Simulation summary

At the MACE-MPA-0+D3(BJ) (machine-learned potential) level, hafnium silicate (HfSiO4) (Cmmm) shows a mean atomic volume of 10 Å^3/atom. As measured, HfSiO4 (I41/amd) has a volume of 10.73 Å³/atom (diffraction).